First-principles data

| compound | symmetry | case | functional | remark | result | experiment |
|---|---|---|---|---|---|---|
| 1T-HfS2 | P-3m1 | Ir substituting for Hf, 1 in 9 | TASK | - | total spin magnetic moment of the cell 1 μB; largest local magnetic moment (spin contribution) 0.412 μB | - |
| BaCu2O2 | I41/amd | Y substituting for Ba, 1 in 6 | PET-OMat-S (machine-learned potential) | - | substitutional energy -0.85 eV | - |
| SiO2 | P-1 | Mg substituting for Si (site 2 of 2), 1 in 12 | r2SCAN | - | substitutional energy 7.07 eV | - |
| ordered Mg0.5Zn0.5Se | Cm | point defect Al_Zn (site 1 of 4), 1-in-8 replacement | PBEsol | doubtful | substitutional energy 0.86 eV | - |
| ordered Cd0.2Hg0.4Zn0.4Se | Imm2 | (010) facet, 4.2 Å thick | PBEsol | - | E_vac − E_CBM 3.97 eV | - |
| Ti4Nb4Ir | I4/mmm | - | SevenNet-l3i5 (machine-learned potential) | - | arithmetic mean of the Voigt and Reuss shear moduli 17.45 GPa; modulus of elasticity (Hill average) 50.58 GPa; second-order elastic constant C11 206.1 GPa; second-order elastic constant C12 152.5 GPa; second-order elastic constant C13 152.6 GPa; second-order elastic constant C33 178.6 GPa | - |
| zirconium pentatelluride | Cmcm | point defect Co_Zr, 1-in-6 replacement | rVV10 | doubtful | substitutional energy 4.35 eV | - |
| Ge5Si | P2/m | neutral point defect Si_i, Si-rich limit, 72-atom supercell | MACE-MPA-0 (machine-learned potential) | - | energy of formation 2.75 eV | - |
| Ir8ZnSn15 | F-43m | - | vdW-DF3-opt1 | - | DOS near EF (about ±0.4 eV) 0.466 states/eV per atom | - |
| SrNiSiN | P4/nmm | (100) facet, 5.6 Å thick | r2SCAN | - | WF 3.19 eV | - |
| Y2RuAgC | P4/mmm | point defect Ta_Y, 1-in-12 replacement | PBEsol | - | DOS near EF (about ±0.4 eV) 0.450 states/eV per atom | - |
| NiAg7 | Fmmm | - | PBEsol | - | volume per atom 15.8 Å^3/atom | - |
| InCrO3 | R-3 | - | PBEsol | - | harmonic mean of the directional hole effective masses 2.528 m_e; arithmetic mean of the Voigt and Reuss shear moduli 77.09 GPa; modulus of elasticity (Hill average) 204.1 GPa; second-order elastic constant C11 316.8 GPa; second-order elastic constant C12 162.0 GPa; second-order elastic constant C13 135.4 GPa | - |
| Co3Al2B2 | Cmmm | (100) facet, 5.8 Å thick | vdW-DF-C09 | doubtful: it includes the strain energy of another functional's geometry | γ_surf 3.22 J m-2 | - |
| Zn3Ta2O8 | C2/c | S substituting for O (site 4 of 4), 1 in 16 | HISS | - | computed maximum gap around the Fermi energy 4.768 eV; computed ε(lowest unoccupied) − ε(highest occupied) 4.768 eV | undoped Zn3Ta2O8 (C2/c): band gap 4.5 eV (powder, UV-Vis diffuse reflectance) |
| ordered In0.25Al0.75As | I2_12_12_1 | neutral point defect V_As (next to 3 Al and 1 In), periodic cell with 32 atoms | HSE06 | - | computed maximum gap around the Fermi energy 0.680 eV; computed ε(lowest unoccupied) − ε(highest occupied) 0.000 eV | - |
| VMoS2Se2 | Cm | - | TM | - | DOS near EF (about ±0.4 eV) 0.239 states/eV per atom; spin polarization near the Fermi level -34.80 %; largest local magnetic moment (spin contribution) 0.828 μB | - |
| Y8Sb3Te4S | R-3m | point defect Sn_Sb, 1-in-6 replacement | r2SCAN | - | DOS near EF (about ±0.4 eV) 0.403 states/eV per atom | - |
| Au3In4Sb2 | P3m1 | point defect Zn_Au (next to 7 In and 1 Sb), 1-in-12 replacement | r2SCAN | - | DOS near EF (about ±0.4 eV) 0.329 states/eV per atom | - |
| Hf3PtCu2Zn3 | P-62m | (10-10) surface, 5.9 Å film | HSE06 | doubtful: it includes the strain energy of another functional's geometry | γ_surf 2.17 J m-2 | - |
| Fe2Co3 | P-6m2 | point defect Ru_Fe (site 1 of 2), 25% Ru doping | r2SCAN | - | DOS near EF (about ±0.4 eV) 0.937 states/eV per atom; spin polarization near the Fermi level -55.95 %; total spin magnetic moment of the cell 17.54 μB; largest local magnetic moment (spin contribution) 2.666 μB | - |
| ordered W0.5Mo0.5Se0.5Te1.5 | - | point defect Bi_Te (site 1 of 3) in a sheet, 1-in-18 replacement | HSE06 | doubtful: the k-mesh, or the interpolation on it, may be too coarse | computed maximum gap around the Fermi energy 1.361 eV | - |
| Y4Sc2O9 | P2_1/c | - | DD-PBE0 | - | computed band gap 5.83 eV | - |
| AuCu5 | Cmmm | (100) surface, 9.2 Å film | HSE06 | doubtful: the k-mesh, or the interpolation on it, may be too coarse | WF 4.40 eV | - |